First-principles data

crystal & symmetry & case & theory & remark & result & measured \\
\hline
CdGeAs2 & I-42d & on the lattice of ZnGeAs2 & r²SCAN+rVV10 & - & calculated energy gap 0.84 eV & unstrained CdGeAs2 (I-42d): band gap 0.53 eV \\
Nb6CuAg3 & Amm2 & - & AM05 & - & calculated energy gap 0.00 eV & - \\
SrCd$_4$Se$_2$S$_3$ & Immm & - & vdW-DF2 & - & formation enthalpy -0.88 eV/atom & - \\
Ir$_2$Hg$_5$ & C2/m & - & LDA & - & average DOS within approximately ±0.2 eV of the Fermi level 0.645 states/eV per atom & - \\
L12 PtNi$_3$ & Pm$\bar{3}$m & -2% (110) biaxial strain & r²SCAN & - & lowest q = 0 optical phonon frequency ν$_{opt}$ (minus sign if imaginary) 152.7 cm-1 & - \\
Sc$_2$Ge & P4/nmm & - & HSE12s & - & calculated energy gap 0.00 eV & - \\
SrCa$_2$As$_2$ & P$\bar{3}$m1 & - & GGA-PBEsol & - & formation enthalpy -1.18 eV/atom & - \\
Sr$_4$Sb$_2$O & I4mm & - & r²SCAN & - & calculated direct gap E$_g$,dir 1.475 eV & - \\
Al$_2$S$_3$ & Cm & - & PET-MAD-S 1.6+D3(BJ) (machine-learned potential) & - & V/N 19.5 Å3/atom & - \\
Be$_3$ZnSe$_4$ & P$\bar{4}$3m & +1.5% (110) biaxial strain & r²SCAN+D4 & - & V/N 18.8 Å3/atom & - \\
Fe$_2$Rh$_6$Al$_3$Ga & I4mm & - & HSE & - & net magnetic moment μ 0.76 μ_B/atom & - \\
Zn5Tl2S8 & I-4m2 & on the lattice of Zn5In2S8 & r²SCAN & - & mean nearest-neighbour (NN) spacing 2.338 Å; ⟨d$_{NN}$⟩ (Tl site, 4-fold coordination) 2.530 Å & - \\
ceria (CeO2) & Fm-3m & -4.5% biaxial strain in the (110) plane & r²SCAN0+SOC & - & calculated direct gap E$_g$,dir 4.799 eV & unstrained CeO2 (cubic fluorite, Fm-3m): smallest direct gap 3.27 eV (powder, UV-vis absorption) \\
TiCoRuCu & F$\bar{4}$3m & - & MACE-MPA-0 (machine-learned potential) & - & lowest q = 0 optical phonon frequency ν$_{opt}$ (minus sign if imaginary) 172.1 cm-1 & - \\
Hf2PdIn & P4/mmm & - & HSE & without LO-TO splitting & highest optical phonon frequency at Γ 150 cm-1 & - \\
ZnSe & Cm & - & r²SCAN & - & a-axis length 6.930 Å; b 4.003 Å; lattice constant c 10.11 Å; density 5.268 g/cc; mean nearest-neighbour (NN) spacing 2.453 Å; mean bond length at the Zn site for 4-fold coordination 2.454 Å & ZnSe (cubic, F-43m): density 5.262 g/cm³ (single crystal, 298 K) \\
MgY2O4 & Fd-3m & - & r²SCAN+D3(BJ) & - & highest Γ-point phonon frequency of the simulation cell 561.5 cm-1 & - \\
SrGa$_2$P$_2$ & R$\bar{3}$m & - & GGA-PBEsol & - & lowest q = 0 optical phonon frequency ν$_{opt}$ (minus sign if imaginary) 83.78 cm-1 & - \\
LaPO3 & R3m & - & HSE & - & calculated direct gap E$_g$,dir 5.033 eV & - \\
HfSc$_3$Ta$_4$Ga$_4$ & I4mm & [100] axis strained uniaxially by -4.5% & r²SCAN+D3(BJ)-ATM & doubtful & energy relative to the unstrained structure 35.02 meV atom⁻¹ & - \\
CsSnGaF6 & P1 & - & GGA-PBEsol & - & Voigt–Reuss–Hill shear modulus 10.07 GPa; Young's modulus (Voigt–Reuss–Hill average) 25.69 GPa; Poisson's ratio (Voigt–Reuss–Hill average) 0.275; speed of sound (longitudinal, polycrystalline) 2.722 km/s; isotropic aggregate V$_S$ 1.516 km/s & - \\
SbF$_3$ & Ama2 & under 0.5 GPa pressure & rVV10 & - & lowest q = 0 optical phonon frequency ν$_{opt}$ (minus sign if imaginary) 64.43 cm-1 & - \\
AgAlO2 & Pna21 & -3.6% biaxial strain in the (001) plane & GGA-PBEsol & doubtful & one-third of the trace of the high-frequency dielectric tensor 4.645; n$_∞$ (orientational average) 2.155 & - \\
Ta$_3$NbCo$_4$Ge$_4$ & P$\bar{4}$3m & [110] axis strained uniaxially by +1% & HSE12 & - & V/N 15.0 Å3/atom & - \\